First-principles data

Formula & Symmetry & System & Theory & Remark & Result & expt. \\
\hline
Ge1 S1 Sb2 Te3 & R3m, rhombohedral & freestanding sheet, 1L & LDA & doubtful & electron affinity 4.5 eV & - \\
intermetallic Li$_3$Al$_2$ & R-3m, rhombohedral & (0001) surface plane, d$_{slab}$ = 9.4 Å & LDA & - & average DOS within approximately ±0.2 eV of the Fermi level 0.444 states/eV per atom & - \\
intermetallic Al$_4$Co & P-1, triclinic & - & EAM (force field) & - & mean atomic volume 15 Å^3/atom & - \\
gold bromide AuBr & - & Te substituting for Br (TeBr) in a sheet, 5.56% Te doping & AM05 & doubtful: the cells may differ in a second way, such as a distortion that only some of them made, so their differences needn't come from the stated change & electron affinity 5.1 eV & - \\
ordered GaTe$_{0.25}$Se$_{0.75}$ & P3m1, trigonal & - & optB86b-vdW & - & calculated largest energy gap near the Fermi level 0.205 eV; calculated highest occupied to lowest unoccupied eigenvalue gap 0.205 eV & - \\
hafnium telluride HfTe$_2$ & P-3m1, trigonal & freestanding sheet, layer count 2 & PBEsol & - & average DOS within approximately ±0.2 eV of the Fermi level 0.271 states/eV per atom & - \\
manganese selenide MnSe & - & (001)-oriented film, ≈10 Å thick, Mn → Fe substitution at the outermost Mn sites & LDA & - & average nearest-neighbor distance ⟨d$_{NN}$⟩ 2.411 Å; thickness between the outermost atoms 7.857 Å; minimum distance d$_{min}$ from a substitution site to any atom in the rest of the slab 2.381 Å & - \\
intermetallic Pt$_3$In$_7$ & Im-3m, cubic & Cd substituting for In (CdIn) (4-fold site), 1/28 substitution & PET-OMat-S (machine-learned potential) & - & substitution energy E$_{sub}$ 0.2 eV & - \\
antiferrodistortive SrTiO$_3$ & - & (100) surface plane, d$_{slab}$ = 8.2 Å & LDA & - & ionization energy 6.5 eV & SrTiO3 (cubic perovskite, Pm-3m): ionisation energy 7.5 eV ((001) face, photoelectron spectroscopy) \\
Al2SiO5 & Pnnm & Zn substituting for Al (6-fold site), 1 in 8 & PBEsol & - & substitution energy E$_{sub}$ 6.0 eV & - \\
Ti2ZrCN2 & I4/mmm & V substituting for Ti, 1 in 10 & SevenNet-0 (machine-learned potential) & - & substitution energy E$_{sub}$ 1.7 eV & - \\
sodium yttrium chloride Na$_3$YCl$_6$ & R-3, rhombohedral & (11-20) surface plane, d$_{slab}$ = 7.0 Å & PBEsol & - & average nearest-neighbor distance ⟨d$_{NN}$⟩ 2.575 Å; slab thickness between the outermost nuclei 6.137 Å; closest atom–atom distance 2.510 Å & - \\
zirconium beryllium silicide ZrBeSi & P6$_3$/mmc, hexagonal & (11-20) surface plane, d$_{slab}$ = 7.4 Å & HSE06 & doubtful: the k-points may have missed a band edge, or a crossing of bands & calculated E$_g$ 0.2 eV & - \\
As2 Bi1 Ga3 & I-4m2, tetragonal & (100) surface plane, d$_{slab}$ = 4.2 Å & PBE & - & average nearest-neighbor distance ⟨d$_{NN}$⟩ 2.488 Å; slab thickness between the outermost nuclei 4.417 Å; closest atom–atom distance 2.426 Å & - \\
Ge2 Si1 & Pmn2$_1$, orthorhombic & (100) surface plane, 6.0 Å slab, dangling bonds saturated with H & TPSS & - & electron affinity 3.2 eV & - \\
Cd2 Hg1 S2 Se1 & P3m1, trigonal & Mn substituting for Cd (MnCd) (next to 4 S), 1/8 substitution & PBE & doubtful & total spin magnetic moment of the cell 4.991 Bohr magnetons & - \\
hexagonal Y$_2$O$_3$ & P-3m1, trigonal & (0001) surface plane, d$_{slab}$ = 11.6 Å & optB88-vdW & - & ionization energy 6.4 eV & - \\
Ca2Pd3Ge & R-3m & neutral Ge vacancy, 24-atom cell & PBEsol & - & average DOS within approximately ±0.4 eV of the Fermi level 0.383 states/eV per atom & - \\
LiOH & P4/nmm & Mn substituting for Li, under -1% of biaxial strain in the (001) plane, 1 in 8 & PBE & doubtful: it includes the strain energy of another functional's geometry & substitution energy E$_{sub}$ 3.8 eV & - \\
lead tin sulfide PbSnS$_2$ & C2/m, monoclinic & (100) surface plane, d$_{slab}$ = 20.6 Å & HSE06 & - & electron affinity 3.6 eV & - \\
bismuth tantalum sulfide BiTaS$_4$ & P-6m2, hexagonal & Sn substituting for Bi (SnBi), 1/4 substitution & PBE+D3(BJ) & - & substitution energy E$_{sub}$ -1.0 eV & - \\
intermetallic TiPt$_3$ & Cmmm, orthorhombic & Zr substituting for Ti (ZrTi), -0.5% equibiaxial strain parallel to (110), Zr doping level 25% & PBEsol & - & average DOS within approximately ±0.4 eV of the Fermi level 0.469 states/eV per atom & - \\
indium gallium aluminum oxide InGa$_2$AlO$_6$ & R3, rhombohedral & - & PBE & - & a-axis length 5.123 Å; unit cell dimension c 13.77 Å & - \\
FeCo2Ni2 & I4/mmm & (110) surface, 7.0 Å film & PET-OMat-S (machine-learned potential) & - & specific surface energy 2.5 J/m2 & - \\
Zr2GaBi & Amm2 & - & PET-OMat-S (machine-learned potential) & - & E$_{form}$ -0.3 eV per atom & - \\
tin sulfide SnS$_2$ & I-42d, tetragonal & (110) surface plane, d$_{slab}$ = 12.2 Å & r2SCAN+D3(BJ) & doubtful: it includes the strain energy of another functional's geometry & specific surface energy 0.7 J/m2 & - \\
InTe & - & Sn substituting for In in a sheet, 1 in 18 & PET-OMat-S (machine-learned potential) & - & substitution energy E$_{sub}$ 0.5 eV & - \\
ordered PbS$_{0.5}$Se$_{0.5}$ & P4/nmm, tetragonal & (100) surface plane, d$_{slab}$ = 6.4 Å & HSE06 & - & calculated E$_g$ 1.0 eV & bulk PbS0.5Se0.5 (alloy, Fm-3m): band gap 0.33 eV (300 K) \\
Si2N2O & Cmc21 & - & MS2 & doubtful: it includes the strain energy of another functional's geometry & E$_{form}$ -1.7 eV per atom & formation enthalpy -888 kJ/mol (powder, 298.15 K, Knudsen-cell mass spectrometry) \\
ordered Sn$_{0.25}$Si$_{0.75}$ & C2/m, monoclinic & - & GFN1-xTB (tight binding) & - & mean atomic volume 24 Å^3/atom & - \\
LiGaO2 & P4/mmm & (110) surface, 4.2 Å film & r²SCAN & - & electron affinity 4.3 eV & - \\
tungsten molybdenum carbide WMoC & P3m1, trigonal & (11-20) surface plane, d$_{slab}$ = 4.5 Å & vdW-DF & - & work function 3.9 eV & - \\